First-principles data

[PBE+D3(BJ)] WMoAs2I2 (Pm): volume = 22.4 Å^3/atom
[optB88-vdW] rock salt MnO (remark: not the ground state): volume = 10.9 Å^3/atom; vs experimental value: volume = 10.97 Å³/atom (diffraction)
[Stillinger-Weber (force field)] Cd5S3Se2 (Cm): volume = 25.9 Å^3/atom
[r2SCAN+D3(BJ)-ATM] Ga4TeSe2S (Cm): volume = 25.5 Å^3/atom
[rev-vdW-DF2] Ni2SbTe2 (P63/mmc): volume = 20.9 Å^3/atom; vs experimental value: volume = 20.63 Å³/atom (diffraction)
[PET-OMat-S+D3(BJ) (machine-learned potential)] SbSBr (Pnma): volume = 26.1 Å^3/atom; vs experimental value: volume = 26.01 Å³/atom (diffraction)
[PET-OMat-S (machine-learned potential)] Pd2AgSn2 (P3m1): volume = 20.1 Å^3/atom
[r2SCAN+rVV10] Ge4S2TeSe (Pm): volume = 23.6 Å^3/atom